Simulation summary

According to PET-OMat-S+D3(BJ) (machine-learned potential), monoclinic ZrTeS4 (P2/m) has a ΔH_f of -0.9 eV per atom.
At the r²SCAN level, rhombohedral YScAs2 (R-3m) shows a density of 5.207 g cm⁻³, a ⟨d_NN⟩ of 2.801 angstrom, an a-axis length of 4.003 angstrom, a cell length c of 19.56 angstrom and a mean distance between the arsenic site and the 6 closest atoms of 2.829 angstrom.
According to LAK, tetragonal TiW2Ir (P4_2/mmc) has a volume per atom of 16 Å^3/atom.
According to GGA-PBEsol, trigonal RbPtO6I (P312) (under biaxial strain of -0.8% in the (11-20) plane) has a lowest zone-center optical phonon frequency (negative if imaginary) of 69.47 cm-1, an average high-frequency dielectric constant of 4.181 and a long-wavelength index of refraction (isotropic average) of 2.045.
At the HSE12 level, tetragonal Ca4Bi2O (I4/mmm) shows a theoretical electronic band gap of 1.7 eV.
According to GGA-PBEsol, Mg2RuH6 (Fm-3m) has a ΔH_f of -0.4 eV per atom.
At the LAK level, tetragonal Ca4HgO5 (I4/m) shows a volume per atom of 14 Å^3/atom.
According to HSE, rhombohedral BaPdZnAl (R3m) has a theoretical electronic band gap of 0.0 eV.
According to GGA-PBEsol, Al8Si (I4/mmm) has a theoretical electronic band gap of 0.0 eV.
At the r²SCAN level, monoclinic K2Zn2STe2 (C2/m) shows a volume per atom of 30 Å^3/atom.
When Ge3Si7 (alloy, Fd-3m) is measured, the highest zone-centre phonon is 499 cm⁻¹ (film, Raman). At the PET-MAD-S 1.6 (machine-learned potential) level, Ge3Si7 (Imm2) (remark: without LO-TO splitting) shows a highest Γ-point phonon frequency of 498 cm-1.
According to GGA-PBEsol, rhombohedral BaLa2SnO6 (R3) (-1.5% uniaxial strain parallel to [0001]) (remark: without LO-TO splitting) has a highest Γ-point phonon frequency of 557 cm-1.
According to GGA-PBEsol, tetragonal Ti3FeAl4 (P4/mmm) has a volume per atom of 15 Å^3/atom.
According to GGA-PBEsol, ceria (CeO2) ((001) plane strained biaxially by -2.4%, remaining dimensions unchanged) has an energy difference ΔE with respect to the unstrained lattice of 24.07 meV per atom and a direction-averaged in-plane stress σ_ip (positive for tension) of -12.52 GPa.
Measurements on MgPSe3 (R-3) find a volume of 23.91 Å³/atom (diffraction). At the LDA level, MgPSe3 (R-3) shows a volume per atom of 22 Å^3/atom.
At the RPA@r2SCAN level, cubic MgHfIrGa (F-43m) shows a ΔH_f of -0.5 eV per atom.
At the r²SCAN level, Ba2BiI (R-3m) shows a density of 5.352 g cm⁻³, a ⟨d_NN⟩ of 3.552 angstrom, an a-axis length of 5.136 angstrom, a cell length c of 24.88 angstrom and a mean distance between the barium site and the 6 closest atoms of 3.624 angstrom.
According to HSE, rhombohedral Ti2Ru3Sb2 (R3m) has a theoretical electronic band gap of 1.1 eV.
At the WC level, monoclinic ordered Ta0.5Nb0.5Pt5 (C2/m) shows an average DOS within approximately ±0.4 eV of the Fermi level of 0.757 states/eV per atom.
At the r2SCAN+D3(BJ)-ATM+SOC level, rhombohedral LaPdCuZn (R3m) (under biaxial strain of -2.4% in the (11-20) plane) (remark: doubtful) shows an energy difference ΔE with respect to the unstrained lattice of 9.137 meV per atom.
According to r²SCAN, monoclinic LaAlSe2 (P2_1/m) has an electron band mass of 0.39 m_e.
Measurements on unstrained SrCuSeF (P4/nmm) find a volume of 18.25 Å³/atom (diffraction). At the GGA-PBEsol level, tetragonal SrCuSeF (P4/nmm) (-1% uniaxial strain parallel to [110]) shows a volume per atom of 18 Å^3/atom.
In experiments on Pb0.5Sn0.5Te (alloy, cubic rocksalt, Fm-3m), the highest zone-centre phonon is 41.13 cm⁻¹ (300 K, inelastic neutron scattering). According to HSE, rhombohedral PbSnTe2 (R3m) (remark: without LO-TO splitting) has a highest Γ-point phonon frequency of 139 cm-1.
At the r²SCAN level, monoclinic BaWAs3 (C2/m) (P = 3 GPa) (remark: doubtful: two programs disagree under PBEsol) shows a longest As bond length in the first coordination shell of 2.549 angstrom.
According to HSE, orthorhombic Li2TaNbO6 (Imm2) has a ΔH_f of -2.6 eV per atom.
According to GGA-PBEsol, cubic BeCuP (F-43m) (remark: without LO-TO splitting) has a highest Γ-point phonon frequency of 396 cm-1.
According to sX-LDA, tetragonal Ti2Si2TeSe (P4mm) (in the Zr2Si2TeSe lattice) has a theoretical electronic band gap of 0.0 eV.
According to LAK, orthorhombic Fe2InB2 (Cmmm) has an average DOS within approximately ±0.4 eV of the Fermi level of 0.394 states/eV per atom and a largest on-site spin moment of 1.949 Bohr magnetons.
According to SevenNet-l3i5 (machine-learned potential), triclinic CaAuF5 (P-1) (under biaxial strain of -1% in the (001) plane) has a volume per atom of 18 Å^3/atom.
According to r²SCAN, rhombohedral Sn3Te2Se (R32) has an average DOS within approximately ±0.2 eV of the Fermi level of 0.325 states/eV per atom.
At the rMS-RPBEl level, hexagonal molybdenum monoarsenide (P-6m2) (-1% uniaxial strain parallel to [0001]) shows an in-plane ρ_0 × λ (⊥ c) of 13.86 10⁻¹⁶ Ω m², an out-of-plane (c-axis) ρλ product of 10.63 10⁻¹⁶ Ω m², an energy difference ΔE with respect to the unstrained lattice of 1.475 meV per atom and a σ (uniaxial, tension positive) of -3.042 GPa.
At the SevenNet-l3i5 (machine-learned potential) level, tetragonal ScPd5P (P4/mmm) shows a stiffness matrix element C44 of 43.53 GPa, an isotropic Poisson ratio (VRH) of 0.347, a longitudinal sound speed in the polycrystalline material of 4.846 km s⁻¹, a transverse sound velocity v_t of the polycrystalline aggregate of 2.344 km s⁻¹ and a θ_D from elastic constants of 312.4 K.